compound	symmetry	system	functional	volume [Å³/atom]	lab value
tetragonal CaTl4Br6	P4/mnc, no. 128	-	r2SCAN+rVV10	31.8	-
orthorhombic VNaF3	Pnma, no. 62	-	r2SCAN+U	12.2	-
W2BP	Amm2	no spin	GGA-PBE	12.6	-
cubic Cd3Au4Sm	Im-3m, no. 229	-	r²SCAN	20.6	-
tetragonal TbB2C2	P4/mbm, no. 127	-	GGA-PBE	10.3	volume = 10.29 Å³/atom (diffraction)
tetragonal VCa2O4	I4_1/amd, no. 141	-	r2SCAN+U	13.2	-
orthorhombic MnP2O6	Ibam, no. 72	-	r2SCAN+rVV10	14.2	MnP2O6 (C2/c): volume = 12.59 Å³/atom (diffraction)
K2IrO3	Immm	-	r²SCAN	17.1	-